{"formula": "rhombohedral GePb5C2", "sg": "R3m, rhombohedral", "xc": "r²SCAN", "density [g cm⁻³]": 9.199, "mean distance to the closest neighbouring atom [Å]": 2.494, "cell parameter a [Å]": 3.721, "c-axis length [Å]": 51.17, "average distance from the Pb site to its first coordination shell [Å]": 2.934}
{"formula": "rhombohedral WMoSi3C5", "sg": "R3m, rhombohedral", "xc": "GGA-PBEsol", "lowest zone-center optical phonon frequency (negative if imaginary) [1/cm]": 55.34}
{"formula": "tetragonal intermetallic PtRh", "sg": "P4/mmm, tetragonal", "xc": "r²SCAN", "phonon-limited basal-plane resistivity at 300 K [μΩ cm]": 7.501, "phonon-limited electrical resistivity ρ_c at 300 K [μΩ cm]": 6.910, "λ_ep": 0.514, "electron MFP at 300 K [nm]": 5.392}
{"formula": "rhombohedral intermetallic Ti3Co4Zn", "sg": "R-3m, rhombohedral", "xc": "BEEF-vdW", "remark": "doubtful: it includes the strain energy of another functional's geometry", "E_f [eV/atom]": -0.38}
{"formula": "rhombohedral CoNiGe4 (cobalt nickel germanide)", "sg": "R-3m, rhombohedral", "xc": "GGA-PBEsol", "calculated E_g [eV]": 0.00}
{"formula": "rhombohedral In4GaP2As3", "sg": "R3m, rhombohedral", "xc": "PET-OMat-S (machine-learned potential)", "B_0 [GPa]": 52}
{"formula": "monoclinic Cs2SrZn2Se3S", "sg": "Cm, monoclinic", "xc": "HSE", "calculated minimum direct energy gap [eV]": 2.773}
{"formula": "rhombohedral CsBiSTe", "sg": "R3m, rhombohedral", "xc": "r²SCAN+SOC", "mean atomic volume [Å3/atom]": 36.0}
{"formula": "HfIr2Zn", "sg": "Fm-3m", "xc": "SCAN", "density of states within about 0.2 eV of the Fermi energy [states/eV per atom]": 0.082}
{"formula": "cubic intermetallic W2MoRu", "sg": "Fm-3m, cubic", "xc": "r²SCAN", "mean atomic volume [Å3/atom]": 15.3}
{"formula": "monoclinic ordered Sn0.25Ge0.75Se", "sg": "Pm, monoclinic", "xc": "rVV10", "conduction-band effective mass [m_0]": 0.32}
{"formula": "monoclinic TiPt2S3Se3", "sg": "Cm, monoclinic", "xc": "r²SCAN+D3(BJ)-ATM", "mean atomic volume [Å3/atom]": 20.8}
{"formula": "AgIn3As2S2", "sg": "P-4m2", "case": "at 4.5 GPa", "xc": "MACE-MPA-0 (machine-learned potential)", "remark": "without LO-TO splitting", "maximum zone-center phonon frequency (no LO-TO splitting) [1/cm]": 291}
{"formula": "tetragonal intermetallic BaZn2Al2", "sg": "P4/mmm, tetragonal", "xc": "GGA-PBEsol", "ρ_0λ within the basal plane [10⁻¹⁶ Ω m²]": 12.81, "c-axis resistivity–mean free path product [10⁻¹⁶ Ω m²]": 20.37, "isotropic Poisson ratio (VRH)": 0.207, "v_L (polycrystal) [km/s]": 4.723, "polycrystalline transverse sound velocity [km/s]": 2.870, "Θ_D (elastic) [K]": 339.6}
{"formula": "trigonal BaFeZnF6 (barium iron zinc fluoride)", "sg": "P312, trigonal", "xc": "M05-2X", "calculated E_g [eV]": 7.37}
{"formula": "trigonal BaCa2P2 (barium calcium phosphide)", "sg": "P-3m1, trigonal", "case": "+3% uniaxial strain along [11-20]", "xc": "MS-PBEl", "mean atomic volume [Å3/atom]": 32.1}
{"formula": "tetragonal MgZnGeS4", "sg": "I-4, tetragonal", "case": "+2.4% uniaxial strain along [110]", "xc": "r²SCAN+SOC", "mean atomic volume [Å3/atom]": 22.0}
{"formula": "tetragonal intermetallic Co2NiRu5", "sg": "I4/mmm, tetragonal", "xc": "r²SCAN+rVV10", "total magnetic moment per atom [μB per atom]": 0.44}
{"formula": "cubic intermetallic TiAg", "sg": "Pm-3m, cubic", "xc": "r²SCAN", "mean atomic volume [Å3/atom]": 17.4, "lab value": "TiAg (P4/mmm): volume 17.17 Å³/atom (diffraction)"}
{"formula": "trigonal CaZn2P2 (calcium zinc phosphide)", "sg": "P-3m1, trigonal", "case": "+1.5% uniaxial strain along [11-20]", "xc": "HSE", "calculated minimum direct energy gap [eV]": 1.807}
{"formula": "trigonal Sr2SH2", "sg": "P-3m1, trigonal", "xc": "GGA-PBEsol", "E_f [eV/atom]": -1.22}
{"formula": "tetragonal Rb2ZnGeTe4", "sg": "I-42m, tetragonal", "xc": "PET-OMAD-S (machine-learned potential)", "E_f [eV/atom]": -0.56}
{"formula": "Hf2PtSe3STe2", "sg": "Cm", "xc": "BEEF-vdW", "mean atomic volume [Å3/atom]": 27.6}
{"formula": "TaNbWMo", "sg": "P4mm", "xc": "r²SCAN+SOC", "E_f [eV/atom]": -0.12}
{"formula": "Pb3GeSn2", "sg": "P3m1", "xc": "r²SCAN", "remark": "without LO-TO splitting", "maximum zone-center phonon frequency (no LO-TO splitting) [1/cm]": 193}
{"formula": "hexagonal Ta4TiN5 (tantalum titanium nitride)", "sg": "P-6m2, hexagonal", "xc": "HSE", "density of states within about 0.2 eV of the Fermi energy [states/eV per atom]": 0.200}
{"formula": "wurtzite zinc selenide", "sg": "P63mc, hexagonal", "case": "-3% biaxial strain in the (10-10) plane", "xc": "PBEsol+D3(BJ)", "ΔE vs. the undeformed cell [meV/atom]": 14.73, "avg. in-plane stress (+ = tension) [GPa]": -3.666}
{"formula": "cubic Tl4SbBi3", "sg": "P-43m, cubic", "case": "on the lattice of In4SbBi3", "xc": "WC", "density of states within about 0.2 eV of the Fermi energy [states/eV per atom]": 0.172}
{"formula": "tetragonal Na2CuPS4", "sg": "I-4, tetragonal", "xc": "GGA-PBEsol", "total (electronic + ionic) dielectric constant": 13.8}
{"formula": "Hg3ZnS3Te", "sg": "Pm", "case": "on the lattice of Cd3ZnS3Te", "xc": "HISS", "calculated E_g [eV]": 0.97}
{"formula": "In2TeS", "sg": "Pmn21", "case": "+2% uniaxial strain along [001]", "xc": "r²SCAN", "lowest zone-center optical phonon frequency (negative if imaginary) [1/cm]": 35.86, "mean electronic dielectric constant ε_∞": 10.26, "direction-averaged n(0)": 3.202}
{"formula": "tetragonal ordered AlP0.8As0.2", "sg": "I-4, tetragonal", "xc": "PET-OMat-S (machine-learned potential)", "C44 [GPa]": 58.29, "isotropic Poisson ratio (VRH)": 0.260, "hardness (Vickers, empirical estimate) [GPa]": 6.864, "v_L (polycrystal) [km/s]": 7.354, "polycrystalline transverse sound velocity [km/s]": 4.187, "Θ_D (elastic) [K]": 499.3}